DFT results

DFT-PBEsol predicts that the (110) surface of WSnS2Te2 (Imm2) (16.1 Å film) has an electron work function of 4.90 eV.
DFT-PBE gives a film with its surfaces parallel to the (10-10) planes of AlAs (approx. thickness 14 Å, P instead of the outermost As) a VBM depth below vacuum of 5.35 eV.
DFT-PBEsol gives substitutional Bi on the Te site (Bi_Te) in Cd3SSeTe (#156) (-1.5% biaxial strain in the (0001) plane (indexed on the ordered cell), 1 in 4) (remark: doubtful: the moment doesn't fit the electron count, so bands are partly filled on this k-mesh) a net magnetic moment of the simulation cell (spin only) of 0.666 μ_B and a highest spin moment of any atom of 0.182 μ_B.
DFT-PBE gives the (001) facet of YNbO4 (#13) (5.3 Å thick) a VBM depth below vacuum of 6.99 eV.
PBE+D3(BJ) gives LuInGaAlO6 (#8) (remark: doubtful: it includes the strain energy of another functional's geometry) an alloy formation enthalpy from the Cm parent compounds In2GaAlO6 and Lu2GaAlO6 of -1.940 meV/atom.
DFT (LDA) predicts that a nanosheet of SbNbTe4 (#31) (1-layer-thick film) has a mean density of states in a window of roughly ±0.2 eV centred on EF of 0.544 states/eV per atom.
DFT-PBE predicts that the (100) surface of NaAu2CdGe2 (Imm2) (4.3 Å film) (remark: doubtful) has a mean density of states in a window of roughly ±0.2 eV centred on EF of 0.341 states/eV per atom.
DFT-PBEsol predicts that the (11-20) facet of L11 NiCu (3.8 Å thick) has a mean density of states in a window of roughly ±0.2 eV centred on EF of 0.998 states/eV per atom, a spin polarization around the Fermi energy of -62.65 % and a highest spin moment of any atom of 0.657 μ_B.
DFT (r2SCAN) predicts that the (110) facet of IrNiCuAl3 (#99) (4.2 Å thick) (remark: doubtful: it includes the strain energy of another functional's geometry) has a surface energy per unit area of 1.75 J/m^2.
DFT (r2SCAN) gives the (010) facet of HfZrO4 (#7) (10.1 Å thick) a conduction band minimum below the vacuum level of 3.43 eV.
HSE06@PBE predicts that the (110) facet of tetragonal GeO2 (9.4 Å thick) has a theoretical bandgap of 3.05 eV. In experiments on bulk GeO2 (rutile, P42/mnm), the band gap is 4.68 eV (10 K, optical absorption).
DFT-PBEsol predicts that a neutral interstitial O atom (O_i) in Mg2ZnSTe2 (#156) (24-atom supercell, referenced to the pure elements) (remark: doubtful: it includes the strain energy of another functional's geometry) has an energy of formation of -2.43 eV.